{"formula": "sulvanite copper niobium sulfide", "xc": "Boltzmann equation in PBEsol", "average κ_L (PBEsol, 300 K) [W/m·K]": 5.30, "expt.": "thermal conductivity = 2.71 W/(m K) (polycrystal, 323 K, laser flash)"}